Simulation summary

With r²SCAN+rVV10, we obtain for Cs3BiCl6 [No. 15] a theoretical lowest direct energy gap with spin–orbit effects of 3.19 eV.

With DFT-r2SCAN, we obtain for MgPa2O6 [No. 58] a theoretical lowest direct energy gap with spin–orbit effects of 3.00 eV.

Calculations on Cs4KReO6 [No. 12] with DFT-r2SCAN yield a theoretical lowest direct energy gap with spin–orbit effects of 2.66 eV.

With DFT-r2SCAN, we obtain for MgHf2O5 [No. 63] a theoretical lowest direct energy gap with spin–orbit effects of 5.41 eV.

With DFT-r2SCAN, we obtain for langasite-type Ba3Zn3(TeO6)(PO4)2 a theoretical lowest direct energy gap with spin–orbit effects of 3.84 eV.

With r²SCAN+rVV10, we obtain for C16H28N6O16U2 [No. 2] a theoretical lowest direct energy gap with spin–orbit effects of 1.83 eV.

With r²SCAN+rVV10, we obtain for Te3Cl2 [P21/c] a theoretical lowest direct energy gap with spin–orbit effects of 1.47 eV. As measured, it has a band gap of 1.35 eV (single crystal, electrical conductivity vs temperature).

Calculations on Cs2TeO2F4 [No. 12] with DFT-r2SCAN yield a theoretical lowest direct energy gap with spin–orbit effects of 3.93 eV.

Calculations on TlGaAl2Cl8 [No. 164] with r²SCAN+rVV10 yield a theoretical lowest direct energy gap with spin–orbit effects of 4.60 eV.

With DFT-r2SCAN, we obtain for YTaO4 [No. 36] a theoretical lowest direct energy gap with spin–orbit effects of 4.32 eV. Experiment gives YTaO4 (C2/c) a band gap of 5.0 eV (transmittance).

Calculations on CsBaSbF6 [No. 143] with DFT-r2SCAN yield a theoretical lowest direct energy gap with spin–orbit effects of 5.58 eV.

Calculations on NaPaOS2 [No. 63] with DFT-r2SCAN yield a theoretical lowest direct energy gap with spin–orbit effects of 1.17 eV.